Simulation summary

With LDA, we obtain for CdPbS2 (Cm) a mean atomic volume of 22 Å³/atom.
Calculations on AlB3N4 (Pmm2) (at a pressure of 2 GPa) with GFN1-xTB (tight binding) (remark: doubtful) yield a directional harmonic mean hole mass ⟨1/m_h*⟩⁻¹ of 1.338 m_e.
With PBE, we obtain for pyrite-type platinum diarsenide a lowest ω_opt(Γ) (< 0 if imaginary) of 97.39 cm-1.
With PBEsol, we obtain for PbCdTe2 (P3m1) (remark: without LO-TO splitting) a highest Γ-point phonon frequency of 145 cm-1.
Calculations on Pd2CoRuSi8 (P2/m) (at a pressure of 2.5 GPa) with PBE yield an average DOS within approximately ±0.4 eV of the Fermi level of 0.285 states/eV per atom.
With RPBE, we obtain for CuCo (Pmmn) (with the lattice vectors of PtCu) an average DOS within approximately ±0.2 eV of the Fermi level of 1.012 states/eV per atom, a near-E_F spin polarization of -68.15 % and a largest atomic spin magnetic moment of 1.802 Bohr magnetons.
Calculations on PbF4 (I4/mmm) with MACE-MPA-0+D3(BJ) (machine-learned potential) yield a mean atomic volume of 16 Å³/atom. Experiment gives it a volume of 14.48 Å³/atom (diffraction).
Calculations on Sc5InN6 (P2/m) (-2% uniaxial strain along [010]) with PBE yield a longest center-to-vertex distance in the N coordination polyhedron of 2.362 Å and a mean transverse normal strain of 0.413 %.